{"compound": "ordered IrNi3Ge0.5Si1.5", "space_group": "Pm", "method": "r²SCAN", "remark": "doubtful: it includes the strain energy of another functional's geometry", "formation energy [eV/atom]": -0.47}
{"compound": "hexagonal-diamond Ge", "system": "+0.8% uniaxial strain along [11-20]", "method": "GGA-PBEsol", "energy relative to the unstrained cell [meV/atom]": 0.528, "uniaxial stress, positive in tension [GPa]": 0.951}
{"compound": "bcc Ir", "method": "GGA-PBEsol", "density [g/cm³]": 21.84, "mean distance to the nearest neighbour [Å]": 2.668, "lattice constant a [Å]": 3.080, "shortest distance from Ir to another atom [Å]": 2.668, "lab value": "Ir (Fm-3m): density 22.4 g/cm³ (from specific gravity)"}
{"compound": "Ba2TiSnO6", "space_group": "P4/mmm", "method": "HSE", "calculated smallest direct gap [eV]": 3.278}
{"compound": "rokühnite (H4FeO2Cl2)", "system": "+1.5% biaxial strain in the (010) plane", "method": "GGA-PBE", "largest spin moment on one atom [μB]": 3.691}
{"compound": "fcc Cu", "system": "at 8 GPa", "method": "GGA-PBEsol", "lattice constant a [Å]": 3.515, "density [g/cm³]": 9.716, "mean distance to the nearest neighbour [Å]": 2.486, "shortest distance from Cu to its first shell of neighbours [Å]": 2.486, "longest distance from Cu to its first shell of neighbours [Å]": 2.486, "lab value": "Cu (Fm-3m) at ambient pressure: density 8.93 g/cm³ (wire); Cu (face-centered cubic, Fm-3m) at ambient pressure: a = 3.615 Å (300 K)"}
{"compound": "ordered LiTa0.5Nb0.5O3", "space_group": "R-3", "system": "+2% uniaxial strain along [1-100]", "method": "GGA-PBEsol", "mean transverse strain [%]": -0.431}
{"compound": "Ag2CuSn", "space_group": "P21/m", "system": "+1.5% biaxial strain in the (100) plane", "method": "DFT-LDA", "longest distance from Ag to its first shell of neighbours [Å]": 3.241, "strain normal to the (100) plane [%]": -1.846}
{"compound": "La4Al3FeO12", "space_group": "Im-3m", "method": "DFT-LDA", "magnetic moment [μB/atom]": 0.25}
{"compound": "ordered In0.4Al0.6P0.4As0.6", "space_group": "Cm", "system": "+2.4% uniaxial strain along [001]", "method": "GGA-PBE", "lattice constant a [Å]": 13.65, "lattice constant b [Å]": 4.090, "lattice constant c [Å]": 10.33, "density [g/cm³]": 3.982, "mean distance to the nearest neighbour [Å]": 2.461, "shortest distance from Al to its first shell of neighbours [Å]": 2.371}
{"compound": "ordered Sc0.25In0.25Al0.5N", "space_group": "Pm", "method": "GGA-PBEsol", "electron effective mass [m_e]": 0.29}
{"compound": "IrO2", "space_group": "P42/mnm", "system": "-0.75% biaxial strain in the (001) plane", "method": "GGA-PBEsol", "lattice constant a [Å]": 4.451, "lattice constant c [Å]": 3.180, "density [g/cm³]": 11.82, "mean distance to the nearest neighbour [Å]": 1.950, "shortest distance from Ir to its first shell of neighbours [Å]": 1.950, "longest distance from Ir to its first shell of neighbours [Å]": 1.991, "lab value": "unstrained IrO2 (rutile, P42/mnm): a = 4.49, c = 3.14 Å; unstrained IrO2 (tetragonal, P42/mnm): density 11.66 g/cm³"}
{"compound": "BiSb3Se3Te3", "system": "sheet, +3% uniaxial strain in its plane, at right angles to a shortest lattice vector, other dimensions held", "method": "HSE06@PBE", "remark": "doubtful", "ionization potential [eV]": 5.72}
{"compound": "Tl2BiAsSnS6", "space_group": "P3", "method": "DFT-LDA", "calculated smallest direct gap [eV]": 0.827}
{"compound": "ordered NbAs0.5P0.5", "space_group": "Imm2", "method": "GGA-PBE", "formation energy [eV/atom]": -0.87}
{"compound": "ordered Zr0.5Ti0.5PtSi2", "space_group": "Pm", "method": "PET-MAD-S 1.6 (machine-learned potential)", "remark": "without LO-TO splitting", "highest zone-center phonon [cm-1]": 384}
{"compound": "SnOS", "space_group": "P213", "method": "DFT-LDA", "lowest optical phonon at the zone centre (negative if imaginary) [cm⁻¹]": 104.5}
{"compound": "WPt3Te8", "space_group": "Imm2", "method": "optB88-vdW", "formation energy [eV/atom]": 0.04}
{"compound": "PCl3", "space_group": "R-3", "system": "at 1 GPa", "method": "rev-vdW-DF2", "hole mass (harmonic mean over directions) [m_e]": 1.685}
{"compound": "LaScSi2O7", "space_group": "C2", "system": "at 12 GPa", "method": "GGA-PBEsol", "longest distance from La to its first shell of neighbours [Å]": 2.496, "change in volume [%]": -9.001}
{"compound": "Zn2Sc2O5", "space_group": "P63/mmc", "system": "-0.75% biaxial strain in the (11-20) plane", "method": "GGA-PBE", "volume [Å³/atom]": 12.5}
{"compound": "PdCo5", "space_group": "P-6m2", "method": "SevenNet-l3i5 (machine-learned potential)", "formation energy [eV/atom]": 0.01}
{"compound": "Li8GeO6", "space_group": "P63cm", "method": "GGA-PBEsol", "calculated band gap [eV]": 3.43}
{"compound": "B6P5As", "space_group": "Cm", "method": "GFN1-xTB (tight binding)", "shear modulus (Hill average) [GPa]": 133.8, "Young's modulus (Hill average) [GPa]": 314.3, "Poisson's ratio (Hill average)": 0.174, "Vickers hardness (empirical estimate) [GPa]": 20.21, "longitudinal speed of sound in a polycrystal [km/s]": 10.05, "transverse speed of sound in a polycrystal [km/s]": 6.315}